rutile SnO2 was studied in PBEsol, where its mean atomic volume equals 12 Å³/atom. Measurements on it find a volume of 11.91 Å³/atom (diffraction).